Calculated properties

Within DFT (r2SCAN), polar orthorhombic (Pca21) HfO2 with Sn on 6.25% of the cation sites ((111) film at 0% biaxial strain, one quasi-random Hf30Sn2O64 cell) (remark: not checked against measurements) is found to have a lattice constant a of 5.257 Å, a lattice constant b of 5.024 Å and a lattice constant c of 5.059 Å.
tetragonal ScCu₂ (I4/mmm) was studied in DFT (r2SCAN), where its lattice constant a equals 3.269 Å and its lattice constant c equals 8.328 Å.
Within DFT (r2SCAN), orthorhombic HfGa (Pbcm) (with a the longest axis and c the shortest) is found to have a lattice constant a of 9.151 Å, a lattice constant b of 8.500 Å and a lattice constant c of 5.640 Å. When it is measured, a = 9.171, b = 8.503, c = 5.648 Å (diffraction, on the paper's own axes).
magnesium and silicon co-doped GaN, rocksalt phase, at 16.7% and 16.7% of the cation sites, respectively (fully relaxed, single Ga₃₂Mg₈Si₈N₄₈ SQS) was studied in DFT (LDA) (remark: not checked against measurements), where its lattice constant a equals 4.154 Å.
wurtzite AlN alloyed with Lu at 16.7% of the cation sites ((0001) growth plane, -3% biaxial strain, disorder represented by a single quasi-random Al₄₀Lu₈N₄₈ supercell) was studied in DFT (LDA) (remark: not checked against measurements), where its lattice constant a equals 3.093 Å and its lattice constant c equals 5.134 Å.
a (111) superlattice of perovskite SrTiO3 and SrSnO3 (2 and 2 cation planes in turn, stress-free, space group Pc, pseudocubic axes a ≤ b ≤ c) was studied in DFT (PBEsol) (remark: not checked against measurements), where its lattice constant a equals 3.959 Å, its lattice constant b equals 3.971 Å, its lattice constant c equals 3.971 Å, its volume per formula unit equals 62.41 Å³, its mean bond angle at the anions that join octahedra equals 162.5 degrees and its largest deviation of a cell angle from 90° equals 0.3 degrees.
Ga (Cmce) (axes a < c < b) was studied in RPBE, where its lattice constant a equals 4.644 Å, its lattice constant b equals 7.840 Å and its lattice constant c equals 4.640 Å. In the lab, Ga (Cmce) shows a = 4.523, b = 7.661, c = 4.524 Å (diffraction, on the paper's own axes).
orthorhombic ScPtP (Pnma) (b is the shortest and c the longest lattice vector) was studied in DFT (r2SCAN), where its lattice constant a equals 6.675 Å, its lattice constant b equals 3.829 Å and its lattice constant c equals 7.412 Å.
Within DFT (LDA), polar orthorhombic (Pca21) HfO₂ ((011) film, εxx = εyy = -1%) (remark: not checked against measurements) is found to have a lattice constant a of 5.131 Å, a lattice constant b of 4.979 Å and a lattice constant c of 4.991 Å.
zinc blende Al0.83Sc0.17N with La on 4.17% of the cation sites (stress-free, one quasi-random Al38Sc8La2N48 cell) was studied in DFT (PBEsol) (remark: not checked against measurements), where its lattice constant a equals 4.502 Å.
Within DFT (PBEsol), Zn-Ti co-doped wurtzite AlN with 4.17% Zn and 4.17% Ti on the cation sites (fully relaxed, single Al₄₄Zn₂Ti₂N₄₈ SQS) (remark: not checked against measurements) is found to have a lattice constant a of 3.127 Å and a lattice constant c of 4.993 Å.
wurtzite AlN with Sr on 8.33% of the cation sites and Hf on 8.33% of the cation sites (stress-free, one quasi-random Al40Sr4Hf4N48 cell) was studied in hybrid DFT (HSE06) (remark: not checked against measurements), where its lattice constant a equals 3.218 Å and its lattice constant c equals 5.084 Å.